{"compound": "InMnVF6 (indium manganese vanadium fluoride)", "space_group": "#149", "method": "PBEsol+U", "largest spin moment on one atom [μB]": 4.663}
{"compound": "MnTiCl6 (manganese titanium chloride)", "space_group": "#148", "system": "shear strain of +2.25% between the [11-20] and [0001] directions", "method": "HSE06", "largest spin moment on one atom [μB]": 4.573, "energy relative to the unstrained cell [meV/atom]": 0.854, "shear stress [GPa]": 0.507}
{"compound": "BaTi2AlO6", "space_group": "Cm", "system": "+2% uniaxial strain along [001], other dimensions held", "method": "HSE06", "largest spin moment on one atom [μB]": 0.884}
{"compound": "UNCl", "space_group": "#129", "method": "PBEsol+U", "largest spin moment on one atom [μB]": 2.000}
{"compound": "Cr2O3 (chromium oxide)", "space_group": "#71", "system": "spiral order, spins rotating in 120° steps", "experiment": "Cr2O3 (corundum, R-3c): ordered moment 2.76 μB (for Cr, extrapolated to 0 K)", "method": "PBEsol+U", "largest spin moment on one atom [μB]": 2.445, "energy relative to the parallel start [meV per Cr atom]": -12.36}
{"compound": "Sb6CrP2O16", "space_group": "#5", "method": "r2SCAN", "largest spin moment on one atom [μB]": 2.760}
{"compound": "GdNaS2 (gadolinium sodium sulfide)", "space_group": "#166", "method": "PBEsol", "largest spin moment on one atom [μB]": 6.775}
{"compound": "MgV2P2O10", "space_group": "#12", "method": "HSE12s", "largest spin moment on one atom [μB]": 1.070}
{"compound": "beta-O", "space_group": "#166", "method": "rSCAN", "largest spin moment on one atom [μB]": 0.587}
{"compound": "V2FeGaN", "space_group": "P4/mmm", "method": "HSE06", "remark": "doubtful", "largest spin moment on one atom [μB]": 2.824}
{"compound": "fluorite-type AmO2", "system": "+1.5% (001) biaxial strain", "method": "PBEsol+SOC", "largest spin moment on one atom [μB]": 4.863, "largest orbital moment on one atom, in size [μB]": 1.652}
{"compound": "CoCu3", "space_group": "Pm-3m", "system": "spins tetrahedral", "method": "PBEsol", "largest spin moment on one atom [μB]": 1.307, "energy relative to the parallel start [meV per Co atom]": 38.95, "density of states within about 0.4 eV of the Fermi level [states/eV per atom]": 1.235}
{"compound": "FeCSi", "space_group": "#12", "system": "magnetic moments reversed on every other (010) plane", "method": "HSE06", "largest spin moment on one atom [μB]": 1.672}
{"compound": "SrV2MoO8 (strontium vanadium molybdenum oxide)", "space_group": "#12", "system": "-2.25% equibiaxial strain in (010), other strain components zero", "method": "r2SCAN", "largest spin moment on one atom [μB]": 1.358, "energy relative to the unstrained cell [meV/atom]": 9.305, "mean in-plane stress, positive in tension [GPa]": -4.237}
{"compound": "Ba4TiRuO8 (barium titanium ruthenium oxide)", "space_group": "#65", "method": "HSE06", "largest spin moment on one atom [μB]": 1.477}
{"compound": "Na2FeGeS4", "space_group": "C2", "system": "spins parallel", "method": "PBEsol", "largest spin moment on one atom [μB]": 3.153}
{"compound": "Tl4MnSnF12 (thallium manganese tin fluoride)", "space_group": "#166", "system": "P = 6 GPa", "method": "PBEsol+U", "largest spin moment on one atom [μB]": 2.914}
{"compound": "SmHO2", "space_group": "#11", "method": "HISS", "largest spin moment on one atom [μB]": 4.879}
{"compound": "C8H5NiS5", "space_group": "#4", "system": "P = 6 GPa", "method": "HSE06+D3(BJ)", "largest spin moment on one atom [μB]": 0.501}
{"compound": "Ca2CrSbO6", "space_group": "#12", "system": "spiral order, spins rotating in 120° steps", "experiment": "Ca2CrSbO6 (P21/c): ordered moment 2.564 μB (for Cr, 2 K, neutron powder diffraction)", "method": "optB86b-vdW+U", "largest spin moment on one atom [μB]": 2.875, "energy relative to the parallel start [meV per Cr atom]": 6.158}
{"compound": "FePdSe4 (iron palladium selenide)", "space_group": "#12", "system": "magnetic ordering: UUD", "method": "rev-vdW-DF2", "largest spin moment on one atom [μB]": 1.191, "density of states within about 0.4 eV of the Fermi level [states/eV per atom]": 0.705, "spin polarisation near the Fermi level [%]": -14.85}
{"compound": "NiOF3", "space_group": "#12", "system": "-2.4% strain applied along the [010] axis", "method": "rVV10", "largest spin moment on one atom [μB]": 1.893, "energy relative to the unstrained cell [meV/atom]": 2.242, "uniaxial stress, positive in tension [GPa]": -2.403}
{"compound": "CsOsBr6", "space_group": "R-3m", "system": "at 1 GPa", "method": "r2SCAN", "largest spin moment on one atom [μB]": 2.067}
{"compound": "Rb2HgRuF6", "space_group": "Fm-3m", "method": "r2SCAN", "largest spin moment on one atom [μB]": 1.601}
{"compound": "RbReO3Cl", "space_group": "P21/m", "method": "HSE06", "remark": "doubtful: the result may have an error that comes from the set-up or the analysis", "largest spin moment on one atom [μB]": 0.365}
{"compound": "VCl3 (vanadium chloride)", "system": "2D sheet", "method": "r2SCAN+rVV10", "remark": "doubtful: the cells may be in different spin or electronic states, so their differences needn't come from the stated change", "largest spin moment on one atom [μB]": 1.872}
{"compound": "LiLa2FeO6 (lithium lanthanum iron oxide)", "space_group": "#148", "system": "-0.75% strain applied along the [0001] axis", "method": "WC", "remark": "not the ground state", "largest spin moment on one atom [μB]": 2.280}
{"compound": "TlCoCl3 (thallium cobalt chloride)", "space_group": "#194", "system": "udud magnetic order", "method": "LDA", "largest spin moment on one atom [μB]": 2.153, "energy relative to the parallel start [meV per Co atom]": 91.45}
{"compound": "LiFeO2 (lithium iron oxide)", "space_group": "#141", "system": "spiral order, spins rotating in 90° steps", "experiment": "LiFeO2 (tetragonal, I41/amd): ordered moment 4.5 μB (for Fe, 77 K)", "method": "HSE06", "largest spin moment on one atom [μB]": 4.225}
{"compound": "NaFeO6I", "space_group": "#149", "system": "P = 5 GPa", "method": "r2SCAN", "largest spin moment on one atom [μB]": 1.796, "median energy of the optical transitions [eV]": 4.809}
{"compound": "Li2MnCl4 (lithium manganese chloride)", "space_group": "#121", "system": "+2.4% equibiaxial strain in (001), other strain components zero", "method": "r2SCAN", "largest spin moment on one atom [μB]": 4.286}
{"compound": "NdHI2", "space_group": "#160", "method": "rVV10", "remark": "not the ground state", "largest spin moment on one atom [μB]": 2.896}